Computed values

Formula, Space group, System, lab value, Theory, Remark, Result
TaSSe, P3m1, in the HfSSe lattice, -, r2SCAN+SOC, -, D(E) averaged from about 0.2 eV below to about 0.2 eV above E_F 0.765 states/eV per atom; avg. Fermi velocity v_F 3.838 10⁵ m/s
BiSbSe₄, Cmcm, -, -, PBE+D3(BJ), doubtful: the gap is so narrow that the bands may be inverted, hole conductivity effective mass (directional harmonic mean) 0.831 m_0
AlGaMgO₄, Imma, (001) plane strained biaxially by +3%, -, DFT-PBEsol, -, CBM effective mass 0.32 m_0
In₂GeSiO₇, Cm, -, -, PBEsol0, -, "calculated direct gap E_g,dir 4.622 eV"
ordered Ge₀.₂₅Si₀.₇₅, Pmn2₁, (001) plane strained biaxially by -1.5%, "Ge0.25Si0.75 (diamond-type random alloy, Fd-3m): highest zone-centre phonon 502 cm⁻¹ (film, 300 K, Raman scattering)", DFT-PBEsol, without LO-TO splitting, maximum zone-center phonon frequency (no LO-TO splitting) 505 1/cm
bismuth(III) phosphate, I4₁/amd, -, BiPO4 (P21/m): volume 13.44 Å³/atom (diffraction), DFT-PBE, -, cell volume per atom 13.5 Å3/atom
ordered Ga₀.₅Al₀.₅P₀.₅As₀.₅, R3m, (112̄0) plane strained biaxially by -1%, -, DFT-PBEsol, doubtful, mean electronic dielectric constant ε_∞ 10.40; mean long-wavelength refractive index 3.225
zinc-blende gallium(III) arsenide, -, "-4.5% uniaxial deformation along [111], cell otherwise fixed", -, DFT-PBE, -, strain energy 21.18 meV atom⁻¹; applied uniaxial stress (σ > 0 for tension) -6.384 GPa
NiCo₃Fe₂, P3m1, (112̄0) plane strained biaxially by +1.5%, -, DFT-PBE, -, out-of-plane strain ε_⊥ for the (112̄0) orientation -1.260 %
cuprite (dicopper oxide), -, +3% [001]/[110] shear strain, unstrained Cu2O (Pn-3m): hole mass 0.7 m_e, r2SCAN+D4, doubtful, hole conductivity effective mass (directional harmonic mean) 0.542 m_0
tungsten phosphide, P6̄m2, -, -, DFT-PBE, -, lowest zone-center optical phonon frequency (negative if imaginary) 389.1 1/cm
AgW, Cmmm, -, -, EAM (force field), -, cell volume per atom 17.0 Å3/atom
HgCd₅Te₆, C2/m, -, -, revPBE, doubtful, D(E) averaged from about 0.4 eV below to about 0.4 eV above E_F 0.200 states/eV per atom
AlGaScInS₆, R3, -, -, DFT-PBE, -, "calculated direct gap E_g,dir 1.611 eV"
ordered Al₀.₅In₀.₅CuO₂, P3̄m1, -2.4% biaxial (0001) strain at constant perpendicular cell length, -, PBE+D3(BJ), -, strain energy 12.09 meV atom⁻¹; average in-plane stress (σ_xx + σ_yy)/2 (tensile > 0) -7.084 GPa
RbAsTe₂, P4/mbm, -, -, DFT-PBEsol, -, cell volume per atom 33.9 Å3/atom